First-principles data

According to HSE06, HfZrTi2As2 (I4mm) has a density of electronic states g(E) within roughly 0.2 eV on either side of the Fermi level of 0.362 states/eV per atom, a Hill-averaged shear modulus G_H of 80.38 GPa, a modulus of elasticity (Hill average) of 204.9 GPa, an elastic tensor component C11 of 227.8 GPa, an elastic tensor component C12 of 133.8 GPa and an elastic tensor component C13 of 89.24 GPa.
At the TASK level, AlBN2 (P-4m2) (at 4 GPa) shows a theoretical VBM–CBM gap of 3.76 eV.
According to HSE06, ScInSe2 (P63/mmc) (-1% biaxial strain in the (0001) plane) has a cell length a of 3.866 angstrom, a length of lattice vector c of 15.53 angstrom, a D_calc of 5.250 g/cc, a mean nearest-neighbour (NN) spacing of 2.842 angstrom, a shortest Sc nearest-neighbour distance of 2.710 angstrom and a first-shell Sc bond distance (max.) of 2.710 angstrom.
According to r2SCAN, Cd2STe (R-3m) has a density of electronic states g(E) within roughly 0.2 eV on either side of the Fermi level of 0.195 states/eV per atom.
When unstrained PtGe (Pnma) is measured, the volume is 16.08 Å³/atom (diffraction). At the HSE06 level, orthorhombic PtGe (+1.5% biaxial strain in the (100) plane) shows a cell volume per atom of 16.5 Å^3/atom.
According to r2SCAN, Be2Zn2TeSe3 (Pm) has a static dielectric constant κ of 8.9.
According to PET-OMat-S (machine-learned potential), Ni5Al3 (Cmmm) (+2% biaxial strain in the (100) plane) has a cell volume per atom of 11.7 Å^3/atom.
At the PET-MAD-S 1.6 (machine-learned potential) level, Tl4GeSb2Te (I-42m) shows an elastic tensor component C44 of 20.28 GPa, a Poisson's ratio (Voigt–Reuss–Hill average) of 0.342, a v_L (polycrystal) of 2.834 km/s, an aggregate shear-wave velocity V_S of 1.390 km/s and a θ_D from the mean sound velocity of 140.5 K.
According to PBEsol, HgZn5S3Se3 (P3m1) (remark: doubtful) has a mean clamped-ion dielectric constant of 7.537 and a static refractive index n(0) averaged over directions of 2.745.
According to r2SCAN, Cs3AgTe (P63/m) (remark: without LO-TO splitting) has a highest optical phonon frequency at Γ of 141 cm^-1.
At the PBEsol level, Ag2ZnSiTe4 (I-4) shows an enthalpy of formation of -0.13 eV per atom.
At the revTPSS level, Zr2Se (P4/nmm) shows a density of electronic states g(E) within roughly 0.2 eV on either side of the Fermi level of 0.749 states/eV per atom.
At the HSE06 level, CdHg3ZnS5 (Imm2) (at 2 GPa) shows a theoretical VBM–CBM gap of 1.21 eV.
As measured, BiVO4 (Pbcn) has a volume of 13.51 Å³/atom (diffraction). According to HSE06, BiVO4 (C2/m) has a cell volume per atom of 16.5 Å^3/atom.
According to PET-MAD-S 1.6+D3(BJ) (machine-learned potential), RbTaF6 (Fm-3m) (+3% uniaxial strain along [111]) has a strain energy of 0.829 meV per atom and a uniaxial stress (tension positive) of 0.280 GPa.
According to HSE06+D3(BJ), ZrSnTe4 (P3m1) has a cell volume per atom of 29.3 Å^3/atom.
At the HSE06 level, Zr2Ti3WC6 (P4/mmm) shows a theoretical VBM–CBM gap of 0.00 eV.
According to HSE06, Ru2CoAl4 (R-3m) (-2% uniaxial strain along [11-20]) has a theoretical VBM–CBM gap of 0.00 eV.
At the r2SCAN level, Ca3Al2Te6 (R3) (-1% biaxial strain in the (0001) plane) (remark: doubtful: it relaxed to a cell whose proportions differ from the given one's by over 8%) shows a strain energy of 0.227 meV per atom and an average of the two in-plane principal stresses (tension taken as positive) of 0.513 GPa.
According to HSE06, TiMoPd (P4/nmm) has a K_0 of 190 GPa.
At the r2SCAN level, CaLa2ZrO6 (R3) (remark: doubtful) shows an electron band mass of 1.45 m_0.
According to PBEsol, PdNi2Ga (P4/mmm) (on the lattice of PdNi2Al) has a magnetization M of 0.18 μ_B/atom.
Measurements on NaHF2 (R-3m) find a volume of 11.98 Å³/atom (diffraction). According to r2SCAN, NaHF2 (R-3m) has a cell volume per atom of 11.6 Å^3/atom.
According to PBE0, In2GaAsSb2 (I-4m2) has a theoretical minimum vertical band gap of 0.714 eV.